DFT results

HSE06 run on tetragonal ZrO2 [I41/amd], constrained to the PbO2 lattice finished: calculated lowest direct bandgap = 5.288 eV [expt.: unstrained ZrO2 (monoclinic, P21/c): smallest direct gap 5.3 eV (electron energy loss spectroscopy)]
rVV10 run on monoclinic C3H2F6O4S2 [P21] finished: mean atomic volume = 12.4 Å3/atom [expt.: volume 13.13 Å³/atom (294 K, diffraction)]
BEEF-vdW run on O [P41212] finished: net magnetization = 1.00 Bohr magnetons per atom
r2SCAN+rVV10 run on orthorhombic Si2CN4 [Aea2] finished: mean atomic volume = 13.1 Å3/atom
PBEsol run on trigonal RuCoAg2Al6 [P3m1], (10-10) in-plane biaxial strain of -3.6%, no out-of-plane cell relaxation finished: electronic density of states near the Fermi level (within about 0.2 eV) = 0.333 states/eV per atom, strain-induced change in total energy = 42.86 meV/atom, mean in-plane stress (negative in compression) = -13.22 GPa
HSE03 run on tetragonal TmMn2Ge2 [I4/mmm], -1.5% (110) biaxial strain finished: net magnetization = 1.82 Bohr magnetons per atom
HSE06@PBE run on AsSbSeTe2, two-dimensional crystal finished: calculated energy band gap = 0.88 eV
GAM run on rhombohedral Mo2CdC [R3m], constrained to the Mo2GaC lattice finished: electronic density of states near the Fermi level (within about 0.2 eV) = 0.674 states/eV per atom, average Fermi velocity = 3.489 10⁵ m/s
r2SCAN+D3(BJ) run on monoclinic TiAsTe4 [P2/m] finished: reflectance (589 nm) = 38.65 %, refractive index at a wavelength of 589 nm = 2.984, imaginary refractive index (589 nm) = 1.893, refractive index at a wavelength of 193 nm = 1.035, imaginary refractive index (193 nm) = 1.143
rVV10 run on monoclinic C3H3BrN2Se3 [P21/m] finished: calculated lowest direct bandgap = 1.297 eV
MACE-MPA-0 (machine-learned potential) run on orthorhombic Ta6CrMo5 [Immm] finished: E_form = -0.16 eV/atom
DD-r2SCANH run on monoclinic Ca3MgZn2N2As2 [Pm] finished: calculated energy band gap = 1.31 eV
HSE06 run on trigonal CdMg3Zn4Se8 [P3m1] finished: mass per unit volume = 4.469 g/cm^3, ⟨d_NN⟩ = 2.509 Å, length of lattice vector a = 4.129 Å, lattice parameter c = 27.14 Å, average nearest-neighbor distance at the 4-coordinate Mg site = 2.556 Å
PBEsol run on Ta2MnPd9 [I4/mmm], +2.4% uniaxial strain along [100], other dimensions held (remark: not the ground state) finished: electronic density of states near the Fermi level (within about 0.4 eV) = 0.542 states/eV per atom, spin polarisation in the vicinity of the Fermi level = 5.05 %, maximum site-projected spin moment = 4.222 μ_B, strain-induced change in total energy = 9.023 meV/atom, uniaxial tensile stress (negative in compression) = 7.742 GPa
PBEsol run on cubic CrMn2Co [Fm-3m] (remark: doubtful) finished: bulk elastic modulus = 197 GPa
HSE06 run on rhombohedral BaNiF6 [R-3m], +4.5% (0001) biaxial strain finished: mean atomic volume = 14.7 Å3/atom